Computed values

copper fluoride CuF (space group No. 216) / BEEF-vdW / heat of formation -0.93 eV per atom
L12 FePt3 (space group Pm-3m) / DFT (r2SCAN) / heat of formation -0.30 eV per atom; vs measured: formation enthalpy = -82.6 kJ/mol, or -0.214 eV per atom (give or take 0.024)